Computed values

| Formula | Symmetry | System | lab value | Functional | Result |
|---|---|---|---|---|---|
| PbSiCl6 | P312 | - | - | PBEsol+D3 | elastic constant C44 1.42 GPa |
| NiFeCo | P3m1 | - | NiFeCo (alloy, Fm-3m): Poisson's ratio 0.34 (isotropic average from single-crystal sound velocities) | EAM (force field) | elastic constant C44 48.96 GPa; Poisson's ratio (Hill average) 0.340; longitudinal speed of sound in a polycrystal 5.179 km/s; transverse speed of sound in a polycrystal 2.548 km/s; elastic Debye temperature 381.1 K |
| anti-NiAs-type NbN | - | starting from the P63/mmc structure | NbN (hexagonal epsilon-NbN, P63/mmc): Poisson's ratio 0.272 (ceramic, 300 K, ultrasonic interferometry), longitudinal speed of sound 8.77 km/s (ceramic, 300 K, ultrasonic interferometry), transverse speed of sound 4.91 km/s (ceramic, 300 K, ultrasonic interferometry); NbN (phase not stated): Debye temperature 309 K | PET-OMat-S (machine-learned potential) | elastic constant C44 178.0 GPa; Poisson's ratio (Hill average) 0.270; longitudinal speed of sound in a polycrystal 8.300 km/s; transverse speed of sound in a polycrystal 4.660 km/s; elastic Debye temperature 695.7 K |
| NaAgAs | P63/mmc | - | - | PET-MAD-S 1.6 (machine-learned potential) | elastic constant C44 20.09 GPa; Poisson's ratio (Hill average) 0.322; longitudinal speed of sound in a polycrystal 3.765 km/s; transverse speed of sound in a polycrystal 1.931 km/s; elastic Debye temperature 241.0 K |